PBE predicts that P substituting for O in Ba2LaSbO6 [R-3] (1 in 24) has a lattice constant a of 6.233 Å, a lattice constant c of 15.34 Å, a mean distance from the doped site to its nearest neighbour of 2.382 Å and a change in volume per atom of 3.330 %.

PBE predicts that tetragonal Pr3LaMg8 [P-4m2, no. 115] has a calculated band gap of 0.00 eV.

SevenNet-l3i5 (machine-learned potential) predicts that tetragonal In2CoTi5N2 [I4/mmm, no. 139] (remark: not the ground state) has a formation energy of -0.75 eV/atom.

HSEsol gives orthorhombic AlB2N3 [Imm2, no. 44] a calculated smallest direct gap of 4.556 eV.

HSE03 gives monoclinic MoWS2Se2 [Pm, no. 6] a calculated widest gap near the Fermi level of 1.062 eV and a calculated gap between filled and empty levels of 1.062 eV. Experiment gives MoWS2Se2 (alloy, P63/mmc) an optical gap of 1.74 eV (nanostructure, UV-Vis absorbance).

PET-MAD-S 1.6 (machine-learned potential) predicts that cubic potassium hexachlorostannate has a volume of 27.8 Å³/atom. Measurements on K2SnCl6 (Fm-3m) find a volume of 27.45 Å³/atom (diffraction).

PET-OMAD-S (machine-learned potential) predicts that rhombohedral GeSi3 [R3m, no. 160] has a volume of 20.6 Å³/atom.

PBEsol gives the trigonal HgMgO2 (11-20) surface [P3m1, no. 156] (10.1 Å thick) a mean distance to the nearest neighbour of 1.992 Å, a distance between the film's outermost nuclei of 8.845 Å and a shortest distance between two atoms of 1.932 Å.

revPBE gives germanium-site cadmium (Cd_Ge) in hexagonal Ni2Ge (dinickel germanide) [P6_3/mmc, no. 194] (25% Cd doping) a density of states within about 0.4 eV of the Fermi level of 0.669 states/eV per atom.

HSE06@PBE predicts that trigonal ZnMgSe2 [P3m1, no. 156] has a calculated band gap of 2.64 eV.

r2SCAN+D3(BJ) gives the (001) surface plane of monteponite (cadmium oxide) (4.7 Å thick) (remark: doubtful: it includes the strain energy of another functional's geometry) a surface energy of 0.95 J/m2. Measurements on CdO (Fm-3m) find a mean surface energy of 0.5 J/m² (rough surface enthalpy from heat of dissolution of powder, heat of solution calorimetry).

PBE predicts that neutral interstitial magnesium (Mg_i) in monoclinic MgCaC4 [Cm, no. 8] (calculated in a cell of 24 atoms) has a largest shift of a host atom of 0.915 Å.

PET-OMat-S (machine-learned potential) gives the (110) surface plane of diamond (carbon) (H-capped slab of thickness 5.0 Å) a surface energy relative to the bulk and H2 molecules of -0.991 J/m².

r2SCAN gives a nanosheet of MoSTe (remark: doubtful) an electron affinity of 4.80 eV.

PBE predicts that the (010) surface of SnSiO4 [Cmmm] (9.7 Å film) (remark: doubtful: it includes the strain energy of another functional's geometry) has a surface energy of 1.22 J/m2.

r2SCAN predicts that a sheet of Sn3ZnO4 has a hole mass (harmonic mean over directions) of 4.809 m_e.

PBE+D3(BJ) predicts that a nanosheet of rhombohedral Bi2MnSe2Te2 [R3m, no. 160] (1 layer thick) (remark: doubtful) has an ionization energy of 5.18 eV.

r2SCAN predicts that the (001) surface of Ta2WSi6 [C222] (13.1 Å film) has a work function of 3.98 eV.

r2SCAN+D3(BJ) predicts that trigonal Sn3S5Se [P3m1, no. 156] has a calculated widest gap near the Fermi level of 1.082 eV and a calculated gap between filled and empty levels of 1.082 eV.

PBEsol predicts that a neutral N vacancy (next to 1 Si) in ZnSiN2 [R3m] (28-atom cell) (remark: doubtful) has a net spin moment of the cell of 0.995 μB.

PBE predicts that the CuPt-ordered GaInSb2 (11-20) surface [R3m, no. 160] (8.9 Å thick) has an electron affinity of 3.89 eV.

GLLB-SC gives trigonal PtAsF [P3m1, no. 156] a hole mass (harmonic mean over directions) of 0.478 m_e.

MS2 gives the monoclinic AlGaIn2As4 (010) surface [Cm, no. 8] (10.5 Å thick) an ionization energy of 5.20 eV.

optB88-vdW predicts that SrPbZrHfO6 [I-4] (remark: doubtful: it includes the strain energy of another functional's geometry) has an energy of mixing from Sr2ZrHfO6 and Pb2ZrHfO6 in the I4/m structure of -1.029 meV/atom.

optB88-vdW predicts that the (11-20) surface of NaBiS2 [R-3m] (6.1 Å film) has an ionization energy of 4.55 eV.

PBE predicts that the ilmenite cadmium metastannate (0001) surface [R-3, no. 148] (20.0 Å thick) (remark: doubtful: it includes the strain energy of another functional's geometry) has a surface energy of 0.63 J/m2.

PBE+D3(BJ) predicts that a nanosheet of monoclinic BiSb3SeTe5 [Cm, no. 8] (3-layer stack) has a cleavage energy of 0.45 J/m2.

rVV10 predicts that a neutral selenium vacancy (V_Se) (site 3 of 4) in trigonal Zr3Se4Te2 [P3m1, no. 156] (36-atom supercell, referenced to the pure elements) has a formation energy of 3.58 eV.

r2SCAN+D3(BJ) gives a nanosheet of CdI2-type magnesium iodide (1 layer thick) an ionization energy of 6.73 eV.

PBEsol gives neutral interstitial aluminum (Al_i) in tetragonal AlIn2As3 [I-4m2, no. 119] (30-atom supercell, referenced to the pure elements) a formation energy of 2.65 eV.

LDA (VWN) gives a (001)-oriented film of FeNi (approximately 9 Å in thickness, {10-10}-oriented in the parent hexagonal frame, ruthenium in place of the outermost iron) a net magnetic moment of 1.04 μB/atom.

PBE gives the β-gallium oxide (100) surface [C2/m, no. 12] (6.1 Å thick) an ionization energy of 7.05 eV.